G0W0@r2SCAN gives antifluorite Mg₂C a calculated smallest vertical QP gap minus fundamental QP gap (G₀W₀ without e–h interaction) of 0.85 eV.
DFT (r2SCAN) predicts that a (10-12) slab of CuSrP (#194) (remark: on (10−12), C next to Sr, H to P and Sr) has a r2SCAN activation energy for dissociation of adsorbed CH₄ of 1.31 eV, a r²SCAN barrier height Eb for dissociative chemisorption of gaseous CH₄ of 1.147 eV and an ETS for CH₄ dissociation in r2SCAN of 1.15 eV.
DFT (r2SCAN) predicts that RhFe₉Mn₃ (#1) has a net spin moment of 2.20 Bohr magnetons per atom.
r2SCAN+U+rVV10 predicts that a (10-14) slab of V₄Ti₂O₉ (#165) has a specific surface energy of 1.84 J/m2.
DFT (r2SCAN) predicts that Pd₁₃B₂ (#2) has a formation enthalpy of -0.17 eV per atom.
DFT (r2SCAN) gives a (1 1 1) slab of InCu₂Sc₂ (#127) a vacuum work function of 3.57 eV.
DFT (r2SCAN) predicts that a (1 1 0) slab of WSi (#129) (slab: large) has an energy of fluorine adsorption with the regularized-restored SCAN (r²SCAN) functional of -1.04 eV.
DFT (r2SCAN) gives PtRh₃H (#221) a formation enthalpy of 0.03 eV per atom.
hybrid DFT (HSE06) predicts that perovskite BiSrO₃ has a calculated band-gap energy of 1.19 eV.
Measurements on Bi2Ga4O9 (Pbam) find a band gap of 2.75 eV (powder). evGW0 from r2SCAN gives Bi2Ga4O9 (Pbam) a minimum vertical QP gap in eigenvalue-only self-consistent GW with fixed W (evGW0) of 5.17 eV.
r2SCANh gives Mg₁₅BaC₈ (#216) a mean atomic volume of 14.4 Å3/atom.
derived from HSE06, and from the study of doping limits (r2SCAN, against HSE06's band edges) predicts that TbPO4 (P21/c) has an energy span from the hole-doping limit to the electron-doping limit of 4.47 eV.